First-principles data

Cs2LiSbBr6 [Amm2], +0.75% shear strain between [001] and [100]; HSE06; calculated direct gap Eg,dir 0.934 eV
HfSF2 [No. 123]; AM05; calculated direct gap Eg,dir 1.530 eV
Rb12IClBr10 [No. 12], at 1.5 GPa; AM05; calculated direct gap Eg,dir 4.177 eV
GaAl4BN6 [No. 8], at 6 GPa; HSE06@PBE; calculated direct gap Eg,dir 4.971 eV
Cd2ZnTe3 [No. 156]; GW (G₀W₀@PBE); calculated direct gap Eg,dir 1.145 eV
SnO, 2D sheet, +1.5% uniaxial strain along the shortest lattice vector; LDA; calculated direct gap Eg,dir 3.129 eV
antifluorite Na2Se [Fm-3m], -1% biaxial strain in the (110) plane; HSE06@PBE; calculated direct gap Eg,dir 2.982 eV
Pb2AlTaO6 [No. 123]; PBEsol; calculated direct gap Eg,dir 1.414 eV
InGaN2 [No. 156]; PW91; calculated direct gap Eg,dir 0.238 eV; vs experimental value: In0.5Ga0.5N (alloy, wurtzite, P63mc): band gap 1.75 eV (film, 295 K, optical absorption)
TaN [I41md]; GLLB-SC; calculated direct gap Eg,dir 1.325 eV
LiCo2GaO4 [No. 12], ε_biax = +3% in the (001) plane; PBE (remark: doubtful: the gap is so narrow that the bands may be crossed or inverted); calculated direct gap Eg,dir 0.142 eV
CdZnS2 [Cm]; HSE06@PBE; calculated direct gap Eg,dir 2.541 eV
rhombohedral BaTiO3 [No. 160]; LDA+SOC; calculated direct gap Eg,dir 2.937 eV; vs experimental value: BaTiO3 (P4mm): smallest direct gap 3.05 eV (298 K, optical absorption)
InGaO3 [No. 161]; optB88-vdW; calculated direct gap Eg,dir 1.445 eV; vs experimental value: InGaO3 (β-Ga2O3 type, C2/m): band gap 3.3 eV (approximate)
InGaSeTe [P3m1]; PBE+D3(BJ); calculated direct gap Eg,dir 0.411 eV
LaAlNb2O8 [No. 8]; rSCAN; calculated direct gap Eg,dir 3.488 eV
BAs [No. 187]; rev-vdW-DF2; calculated direct gap Eg,dir 0.668 eV; vs experimental value: BAs (F-43m): smallest direct gap 4.12 eV (298 K, ellipsometry)
NaPbI3 [No. 221]; WC; calculated direct gap Eg,dir 1.124 eV
In2Ga2P3As [R3m]; HSE06; calculated direct gap Eg,dir 1.034 eV
Al2SbAs [No. 115]; SCAN; calculated direct gap Eg,dir 1.018 eV
Zn2SnGeO6 [R3]; HSE06@PBE; calculated direct gap Eg,dir 3.446 eV
MgHgZnTe3 [P3m1], -3% biaxial strain in the (0001) plane; LDA; calculated direct gap Eg,dir 0.450 eV
Cd3ZnS3Se [No. 6], ε = +2.25% along [010], all other strain components zero; PBEsol; calculated direct gap Eg,dir 1.048 eV
Hf2ZrTiO8 [No. 21], ε_biax = +2.4% in the (001) plane; r²SCAN+D3(BJ); calculated direct gap Eg,dir 3.474 eV
SnSe, sheet, +1% biaxial strain in its plane; HSE06@PBE; calculated direct gap Eg,dir 1.193 eV
Cu6Hg3As4S12 [R3], +1.5% uniaxial strain along [0001], other dimensions held; HSE06; calculated direct gap Eg,dir 1.126 eV
WMoSe4 [No. 51]; HSE06@PBE; calculated direct gap Eg,dir 1.511 eV; vs experimental value: WMoSe4 (alloy, P63/mmc): smallest direct gap 1.6 eV (80 K, reflectance)
Mo4S6SeTe [No. 6], sheared by +0.75% between the [010] and [001] axes; HSE06@PBE; calculated direct gap Eg,dir 1.646 eV
SrPbPI [No. 160]; r²SCANh; calculated direct gap Eg,dir 2.245 eV
AlGaN2 [No. 156]; HSE06; calculated direct gap Eg,dir 3.991 eV
tetragonal ZrO2; PBE; calculated direct gap Eg,dir 3.973 eV; vs experimental value: ZrO2 (tetragonal, P42/nmc): smallest direct gap 5.87 eV (film, nanostructure, 5 nm layers in Al2O3 nanolaminate, Al2O3 absorption subtracted, optical transmission and reflection)
SnSiO4 [No. 31], ε_biax = +1% in the (001) plane, all other strains zero; HSE06@PBE; calculated direct gap Eg,dir 3.288 eV